Simulation summary

| Compound | Space group | Case | Method | Remark | Result | experiment |
|---|---|---|---|---|---|---|
| Ta5N6 | P63/mcm, No. 193 | - | WC | doubtful | density of states within about 0.4 eV of the Fermi level 0.280 states/eV per atom | - |
| CaTi2S4 | Imma, No. 74 | - | LDA | - | density of states within about 0.4 eV of the Fermi level 0.819 states/eV per atom; largest spin moment on one atom 0.000 μB | - |
| Li2Mn3VO8 | R-3m | - | PBE+U | - | density of states within about 0.4 eV of the Fermi level 0.189 states/eV per atom; spin polarisation near the Fermi level 100 %; largest spin moment on one atom 3.435 μB | - |
| Fe3C | Pnma, No. 62 | -0.75% (100) biaxial strain | LDA | - | density of states within about 0.4 eV of the Fermi level 0.848 states/eV per atom; spin polarisation near the Fermi level -14.59 %; largest spin moment on one atom 1.963 μB | - |
| TaSiGe2 | P-4m2, No. 115 | - | r2SCAN | doubtful | density of states within about 0.4 eV of the Fermi level 0.613 states/eV per atom | - |
| ReTe2 | Pa-3, No. 205 | +1.6% (110) biaxial strain | PBE | - | density of states within about 0.4 eV of the Fermi level 0.924 states/eV per atom; spin polarisation near the Fermi level -36.94 %; largest spin moment on one atom 0.584 μB; energy relative to the unstrained cell 7.632 meV/atom; mean in-plane stress, positive in tension 3.190 GPa | - |
| δ-MoN | P63mc, No. 186 | +0.5% (0001) biaxial strain | r2SCAN | - | density of states within about 0.4 eV of the Fermi level 0.380 states/eV per atom | - |
| NbMo3S8 | Pmm2, No. 25 | - | GFN1-xTB (tight binding) | doubtful: it relaxed to a cell whose proportions differ from the given one's by over 8% | density of states within about 0.4 eV of the Fermi level 0.314 states/eV per atom | - |
| Zr4S2SeTe5 | Pm, No. 6 | lattice fixed to that of Mo4S2SeTe5 | r²SCAN+rVV10 | doubtful | density of states within about 0.4 eV of the Fermi level 0.782 states/eV per atom | - |
| ZrTi2N3 | P-3m1 | P3m1 order with 33% unlike pairs | optB86b-vdW | - | density of states within about 0.4 eV of the Fermi level 0.376 states/eV per atom | - |
| MnGa4 | Im-3m, No. 229 | - | rSCAN | doubtful | density of states within about 0.4 eV of the Fermi level 0.239 states/eV per atom | - |
| MgMnZnN3 | Cc, No. 9 | spin-unpolarized | PBE | doubtful | density of states within about 0.4 eV of the Fermi level 0.599 states/eV per atom | - |
| CdCoO3 | Pm-3m | - | PBEsol | - | density of states within about 0.4 eV of the Fermi level 0.709 states/eV per atom; spin polarisation near the Fermi level -73.63 %; largest spin moment on one atom 1.745 μB; energy relative to the P4/mmm structure 5.40 meV/atom | - |
| HfZrCN | P21/m, No. 11 | - | TPSS | - | density of states within about 0.4 eV of the Fermi level 0.238 states/eV per atom | - |
| Ni | - | FM | r2SCAN | - | density of states within about 0.4 eV of the Fermi level 1.209 states/eV per atom; spin polarisation near the Fermi level -75.96 %; largest spin moment on one atom 0.747 μB; Drude plasma energy (mean over directions) 7.755 eV; resistivity times mean free path, ρλ (mean over directions) 4.434 10⁻¹⁶ Ω m² | Ni (Fm-3m): ordered moment = 0.6 μB (for Ni, reduced to saturation at 0 K), plasma energy = 4.9 eV, product of resistivity and mean free path = 18.3 10⁻¹⁶ Ω m² (film, 295 K, by Fuchs' model, Fuchs-Sondheimer fit of resistivity against thickness) |
| CrPt2CoO4 | P-1, No. 2 | (010)-plane biaxial strain: +2.4%, cell clamped out of plane | PBEsol | - | density of states within about 0.4 eV of the Fermi level 0.319 states/eV per atom; largest spin moment on one atom 2.207 μB; mean in-plane stress, positive in tension 13.67 GPa | - |